Simulation summary

Q: What does r²SCAN give for K (Fm-3m)?
A: The dimensionless electron–phonon coupling λ_el-ph is 0.093 and the electron mean free path at 300 K is 70.59 nm.
Experimentally, K (Im-3m) has an electron–phonon coupling constant of 0.13 (empirical, from tunnelling, Tc and specific heat).

Q: What does GGA-PBEsol give for antifluorite magnesium silicide (remark: doubtful: the gap is so narrow that the bands may be crossed or inverted)?
A: The calculated minimum vertical band gap is 1.888 eV.
Experiment gives it a smallest direct gap of 2.17 eV.

Q: What does GGA-PBEsol give for 2H-SiC (P63mc)?
A: The second-order elastic constant C33 is 546.0 GPa, the second-order elastic constant C44 is 150.2 GPa, the VRH Poisson's ratio is 0.175, the theoretical Vickers hardness (H_v, empirical model) is 27.89 GPa, the speed of sound (longitudinal, polycrystalline) is 12.07 km s⁻¹ and the transverse elastic wave velocity in the polycrystal is 7.573 km s⁻¹.
As measured, SiC (phase not stated) has a Poisson's ratio of 0.19 (ceramic, sintered), a hardness of 2500 kgf/mm², or 24.52 GPa, a longitudinal speed of sound of 11400 m/s (ceramic, sintered plate, average of nine points, ultrasonic pulse-echo) and a transverse speed of sound of 7.27 km/s.

Q: What does PET-OMAD-S (machine-learned potential) give for RbBiS2 (R-3m)?
A: The volume is 28.0 Å³ per atom.

Q: What does GGA-PBEsol give for NaMgAs (P4/nmm) (-2% biaxial strain in the (001) plane)?
A: The electron effective mass is 0.11 m_0.

Task: estimate the r²SCAN result for titanium nitride (TiN) (+3.6% [001] uniaxial strain).
Answer: phonon-limited in-plane resistivity ρ_ab at 300 K 17.92 uOhm cm, c-axis electron-phonon resistivity at 300 K 34.12 uOhm cm, dimensionless electron–phonon coupling λ_el-ph 0.972 and electron mean free path at 300 K 3.045 nm
As measured, unstrained TiN (Fm-3m) has a resistivity of 25 μΩ cm (bulk). As measured, unstrained TiN (rock-salt, Fm-3m) has a resistivity of 25 μΩ cm.

Q: What does GGA-PBE give for antifluorite lithium sulfide (Fm-3m) (remark: without LO-TO splitting)?
A: The highest phonon wavenumber at q = 0 (without LO–TO splitting) is 374 cm-1.
When Li2S (Fm-3m) is measured, the highest zone-centre phonon is 373 cm⁻¹ (powder, Raman spectroscopy).

Q: What does GGA-PBEsol give for orthorhombic niobium phosphide (NbP) (Cmcm)?
A: The mass per unit volume is 6.890 g/cc, the mean nearest-neighbour (NN) spacing is 2.480 Å, the cell parameter a is 3.157 Å, the b is 8.853 Å, the unit-cell edge length c is 4.273 Å and the avg. NN distance at the P site (2 neighbors) is 2.493 Å.
In experiments on NbP (tetragonal, I41md), the density is 6.5 g/cm³ (298 K).